First-principles data

Formula	Space group	Method	V/N [Å³/atom]	expt.
HgS	P63mc	Stillinger-Weber (force field)	25.1	HgS (F-43m): volume = 25.05 Å³/atom (diffraction)